DFT results

crystal & space group & system & measured & theory & remark & highest zone-center phonon [cm-1] \\
\hline
orthorhombic Ag$_2$SnSTe$_2$ & No. 36 & - & - & PET-OMat-S (machine-learned potential) & without LO-TO splitting & 263 \\
BaSe2S & P-421m & -2% uniaxial strain along [100] & - & DFT-r2SCAN & without LO-TO splitting & 367 \\
CaPdO3 & C2/m & - & - & MACE-MPA-0 (machine-learned potential) & without LO-TO splitting & 589 \\
tetragonal AgLi$_2$PS$_4$ & No. 121 & shear strain of +6.75% between the [100] and [001] directions & - & DFT-HSE06 & without LO-TO splitting & 548 \\
hexagonal SrLi$_2$ & No. 191 & - & - & DFT-r2SCAN & without LO-TO splitting & 298 \\
alpha-germanium selenide & No. 62 & (001) plane strained biaxially by -0.5% & unstrained GeSe (gamma, hexagonal layered, P63mc): highest zone-centre phonon 269 cm⁻¹ (Raman spectroscopy) & rVV10 & without LO-TO splitting & 211 \\
monoclinic RhTeS$_2$ & No. 12 & under biaxial strain of +2.4% in the (001) plane, other dimensions fixed & - & DFT-HSE06 & without LO-TO splitting & 355 \\
rhombohedral B$_2$NP & No. 160 & under biaxial strain of +1.5% in the (0001) plane, other dimensions fixed & - & DFT-r2SCAN & without LO-TO splitting & 1088 \\
orthorhombic ordered Cd$_{0.75}$Hg$_{0.25}$Se$_{0.25}$Te$_{0.75}$ & No. 38 & - & - & PET-MAD-S 1.6 (machine-learned potential) & without LO-TO splitting & 168 \\
rhombohedral ordered In$_{0.6}$Ga$_{0.2}$Al$_{0.2}$N & No. 160 & (10$\bar{1}$0) plane strained biaxially by -1.5% & - & DFT-r2SCAN & without LO-TO splitting & 802 \\
rhombohedral CsLuSeTe & No. 160 & - & - & PET-MAD-S 1.6 (machine-learned potential) & without LO-TO splitting & 159 \\
Ba2GdSbO6 & Fm-3m & - & - & DFT-HSE06 & without LO-TO splitting & 772 \\